{"formula": "B2 NiAl", "sg": "Pm-3m", "xc": "PET-OMAD-S (machine-learned potential)", "shear modulus (Hill average) [GPa]": 61.54, "Young's modulus (Hill average) [GPa]": 163.1, "elastic constant C11 [GPa]": 187.7, "elastic constant C12 [GPa]": 139.6, "elastic constant C44 [GPa]": 113.2, "lab value": "shear modulus 70 GPa (single crystal, aggregate average of measured single-crystal constants), Young's modulus 188 GPa (polycrystal, 298 K), C11 212 GPa, C12 137 GPa, C44 113 GPa (β2 (CsCl type), single crystal, 298 K)"}
{"formula": "MnSnN2", "sg": "No. 12", "case": "+2.4% biaxial strain in the (010) plane", "xc": "DFT-PBE", "lattice constant a [Å]": 5.676, "lattice constant b [Å]": 3.192, "lattice constant c [Å]": 5.748, "density [g/cm³]": 6.797, "mean distance to the nearest neighbour [Å]": 2.282, "shortest distance from N to its first shell of neighbours [Å]": 2.261}
{"formula": "AsSbSe2Te", "case": "sheet", "xc": "DFT-PBEsol", "remark": "doubtful", "electron affinity [eV]": 4.73}
{"formula": "Bi2Se2Te", "case": "sheet", "xc": "DFT-PBE", "ionization potential [eV]": 5.94}
{"formula": "Sn2PF", "sg": "No. 31", "xc": "rev-vdW-DF2", "formation energy [eV per atom]": -0.84}
{"formula": "In2GaAlO6", "sg": "No. 187", "case": "+0.8% uniaxial strain along [0001]", "xc": "SevenNet-l3i5 (machine-learned potential)", "volume [Å³ per atom]": 11.7}
{"formula": "GeSiAs2O", "sg": "No. 9", "case": "-2.4% biaxial strain in the (100) plane", "xc": "DFT-PBEsol", "longest distance from As to its first shell of neighbours [Å]": 2.462, "strain normal to the (100) plane [%]": 0.577}
{"formula": "CrAs", "sg": "No. 62", "xc": "DFT-PBE", "largest spin moment on one atom [μB]": 2.697, "lab value": "ordered moment 1.7 μB (MnP type, for Cr)"}
{"formula": "FeRu", "sg": "No. 123", "case": "+1% uniaxial strain along [100]", "xc": "SevenNet-l3i5 (machine-learned potential)", "remark": "without LO-TO splitting", "highest zone-center phonon frequency [cm⁻¹]": 296}
{"formula": "TbH2", "sg": "Fm-3m", "case": "-2.25% biaxial strain in the (111) plane", "xc": "LDA (VWN)", "remark": "not the ground state", "mean Fermi velocity [10⁵ m/s]": 0.484, "spin polarisation near the Fermi level [%]": -93.80, "largest spin moment on one atom [μB]": 5.887, "lab value": "unstrained TbH2 (Fm-3m): ordered moment 7.6 μB (for Tb, 4.6 K, neutron diffraction)"}
{"formula": "Bi2O2Se", "sg": "No. 139", "xc": "PET-MAD-S 1.6 (machine-learned potential)", "remark": "without LO-TO splitting", "highest zone-center phonon frequency [cm⁻¹]": 426}
{"formula": "Zn5S4Te", "sg": "No. 160", "xc": "PET-MAD-S 1.6 (machine-learned potential)", "shear modulus (Hill average) [GPa]": 31.93, "Young's modulus (Hill average) [GPa]": 82.73, "elastic constant C11 [GPa]": 116.1, "elastic constant C12 [GPa]": 45.22, "elastic constant C13 [GPa]": 39.07, "elastic constant C33 [GPa]": 127.8}
{"formula": "Ga2AlN3", "sg": "P3m1", "xc": "DFT-PBEsol", "theoretical band gap [eV]": 2.68, "lab value": "Ga2AlN3 (alloy, P63mc): band gap 4.09 eV (film, photoluminescence peak)"}
{"formula": "Cs2CoSe2", "sg": "No. 72", "xc": "DFT-PBEsol", "remark": "not the ground state", "longest distance from Co to its first shell of neighbours [Å]": 2.399}
{"formula": "FeWSn2", "sg": "P21", "xc": "DFT-PBEsol", "volume [Å³ per atom]": 17.6}
{"formula": "Ba2GaTaO6", "sg": "P4/mmm", "xc": "DFT-r2SCAN", "formation energy [eV per atom]": -2.98}
{"formula": "Nb2CSi", "sg": "No. 59", "xc": "LAK", "density of states within about 0.2 eV of the Fermi level [states/eV per atom]": 0.523}
{"formula": "Zn2SeTe", "sg": "No. 156", "xc": "DFT-PBE", "remark": "without LO-TO splitting", "highest zone-center phonon frequency [cm⁻¹]": 198}
{"formula": "zincblende InSb", "sg": "No. 216", "xc": "DFT-PBEsol", "shear modulus (Hill average) [GPa]": 20.67, "Young's modulus (Hill average) [GPa]": 53.39, "elastic constant C11 [GPa]": 61.04, "elastic constant C12 [GPa]": 33.41, "elastic constant C44 [GPa]": 27.09, "Poisson's ratio (Hill average)": 0.291, "lab value": "shear modulus 22.1 GPa (isotropic average of measured elastic constants), Young's modulus 61.9 GPa (zincblende, isotropic polycrystal average), C11 66.69 GPa (single crystal, 300 K), C12 36.7 GPa (zincblende, 298 K), C44 30.2 GPa (cubic, single crystal, 298 K), Poisson's ratio 0.27 (sphalerite)"}
{"formula": "Pd2GeSi", "sg": "No. 31", "case": "+2% biaxial strain in the (100) plane", "xc": "DFT-PBEsol", "theoretical band gap [eV]": 0.00}
{"formula": "SrHfO2", "sg": "No. 160", "xc": "DFT-r2SCAN", "theoretical band gap [eV]": 0.64}
{"formula": "SrC2N2Se2", "sg": "No. 15", "case": "-3.6% uniaxial strain along [001]", "xc": "PET-MAD-S 1.6 (machine-learned potential)", "energy relative to the unstrained cell [meV/atom]": 3.262, "uniaxial stress, positive in tension [GPa]": -1.494}
{"formula": "Tl2Al", "sg": "I4/mmm", "xc": "PET-OMat-S (machine-learned potential)", "volume [Å³ per atom]": 27.1}
{"formula": "TaMoSe3Te", "sg": "No. 156", "xc": "DFT (LDA)", "remark": "doubtful", "net magnetic moment [μB per atom]": 0.00}